DFT results

- monoclinic In₄Al₂P₃As₃ (Cm): PET-OMat-S (machine-learned potential) compression modulus 59 GPa
- titanium(IV) selenide, 2D sheet: PBEsol average DOS within approximately ±0.2 eV of the Fermi level 0.311 states/eV per atom, in-plane ⟨Y2D⟩ 61.85 N/m
- trigonal MgCdZn₂O₄ (P3m1), P3m1 configuration, 40% heteroatomic pairs: LDA E_rel (reference: P3m1 ordering, 20% unlike pairs) -2.128 meV atom⁻¹
- rhombohedral BeMg₃Hg₃Te₇ (R3m): SevenNet-0 (machine-learned potential) (remark: without LO-TO splitting) maximum zone-center phonon frequency (no LO-TO splitting) 441 1/cm
- FePtNi (Imm2): PBE magnetic moment 1.25 μB per atom
- tetragonal Fe₃Co₂Ni₇ (P4̄m2): PBE magnetic moment 1.32 μB per atom
- tetragonal BaCu₂O₂ (I4₁/amd): PBE volume 17.0 Å^3/atom [measured: volume 16.48 Å³/atom (diffraction)]
- alpha-NaS (P-62m): PBEsol volume 21.9 Å^3/atom [measured: NaS (R-3m): volume 26.23 Å³/atom (diffraction)]